First-principles data

* ReO3-type WO3, +1% isotropic strain within the (001) plane: rSCAN theoretical minimum direct band gap 1.980 eV; vs observed: unstrained WO3 (P21/c): smallest direct gap 3.5 eV (direct optical gap, photoelectrochemical)
* ordered SnS0.5Se1.5, nanosheet: rSCAN theoretical minimum direct band gap 1.291 eV
* Ca1 H2 In1 N1 (P-6m2, #187), pressurized to 3 GPa: PBE0 theoretical minimum direct band gap 2.278 eV
* h-BN (P63/mmc), +1% uniaxial strain along [1-100]: DFT (PBEsol) theoretical minimum direct band gap 3.436 eV; vs observed: BN (hexagonal (layered), P63/mmc): smallest direct gap 6.42 eV (film, 300 K, photocurrent excitation spectroscopy)
* tetragonal K2SnBr6, uniaxial strain ∥ [100]: +2%, transverse dimensions constant: HSE06@PBE theoretical minimum direct band gap 2.591 eV
* WMo3S8 (Pmm2): GW (G0W0 from PBE) theoretical minimum direct band gap 2.012 eV
* cubic Ba2BiTaO6, +2% axial strain in the [001] direction: HSE06@PBE theoretical minimum direct band gap 3.813 eV; vs observed: Ba2BiTaO6 (R-3): band gap 3.2 eV (film, 40 nm, optical absorption)
* Si2 Sn1 (C2/m, #12): HSEsol theoretical minimum direct band gap 1.135 eV
* Cd1 H2 O4 Si1 (Pm, #6): hybrid DFT (HSE06) theoretical minimum direct band gap 4.435 eV
* Cl6 Pt1 Rb2 (Fm-3m, #225), same cell size and shape as K2PtCl6: GW (G0W0 from PBE) theoretical minimum direct band gap 3.967 eV
* anti-K2NiF4-type Ca4P2O: hybrid DFT (HSE06) theoretical minimum direct band gap 2.329 eV
* HfSn3O8 (P-4m2): GW (G0W0 from PBE) theoretical minimum direct band gap 2.206 eV
* ordered Ge1.5Si1.5N4 (R-3m, #166), +1.5% isotropic strain within the (0001) plane: PBE+D3(BJ) theoretical minimum direct band gap 2.694 eV
* Al1 Cu1 O6 Ti2 (R3, #146): DFT (PBEsol) theoretical minimum direct band gap 1.060 eV
* Ca4PSbO (I4mm), +0.8% biaxial strain in the (001) plane: PBE+D3(BJ) theoretical minimum direct band gap 1.339 eV
* Li2 O4 Te1 (Cmcm, #63): r²SCAN+D3(BJ) theoretical minimum direct band gap 2.728 eV
* SrSnS3 (Pnma), +3% uniaxial strain along [100]: PBE+D3(BJ) theoretical minimum direct band gap 0.896 eV
* Hf2 O8 Ti1 Zr1 (Pm, #6), -3.6% axial strain in the [001] direction: revPBE theoretical minimum direct band gap 3.048 eV
* Ag1 Ba1 Ge1 Li1 Se4 (I-4, #82), +2% axial strain in the [001] direction: HSE06@PBE theoretical minimum direct band gap 1.538 eV
* α-V2O5 (Pmmn), +1.5% biaxial strain in the (100) plane: DFT (r2SCAN) theoretical minimum direct band gap 2.415 eV; vs observed: unstrained V2O5 (Pmmn): smallest direct gap 2.3 eV (powder, diffuse reflectance)
* I1 P1 Zn2, nanosheet: PW91 theoretical minimum direct band gap 1.187 eV
* orthorhombic SiSe2 (Ibam, #72), +1.5% isotropic strain within the (100) plane: HSE06@PBE theoretical minimum direct band gap 2.955 eV
* cubic perovskite BiAlO3 (Pm-3m, #221), pressurized to 6 GPa: DFT (PBEsol) theoretical minimum direct band gap 1.926 eV
* SrCaF4 (P4/mmm): HSE06@PBE theoretical minimum direct band gap 8.902 eV
* Al1 In1 Mg1 O4 (Imma, #74): HSE06@PBE theoretical minimum direct band gap 4.297 eV
* fluorite CdF2 (Fm-3m), +2.4% biaxial strain in the (111) plane: AM05 theoretical minimum direct band gap 3.266 eV; vs observed: unstrained CdF2 (Fm-3m): smallest direct gap 8.7 eV
* CdI2-type HfS2, -1% axial strain in the [11-20] direction: HSE06@PBE theoretical minimum direct band gap 2.780 eV
* Hf1 N2 O1 Zr1 (Cm, #8), +4.5% isotropic strain within the (010) plane: HSE06@PBE theoretical minimum direct band gap 3.163 eV
* Mg1 S1 Se1 Zn1 (P3m1, #156), same cell size and shape as CdZnSSe: r²SCAN+rVV10 theoretical minimum direct band gap 2.103 eV
* Bi2 Ge1 Se2 Te2 (Pmm2, #25): hybrid DFT (HSE06) (remark: doubtful: the step to a band edge, which was taken from another method's bands, may not hold here) theoretical minimum direct band gap 0.566 eV
* ordered InSb0.25P0.75 (P-43m, #215), same cell size and shape as In4SbAs3: r²SCAN+D3(BJ)-ATM (remark: doubtful: the gap is so narrow that the bands may be crossed or inverted) theoretical minimum direct band gap 0.102 eV
* SnZnO2 (P4mm), at 4 GPa: PW91 theoretical minimum direct band gap 1.417 eV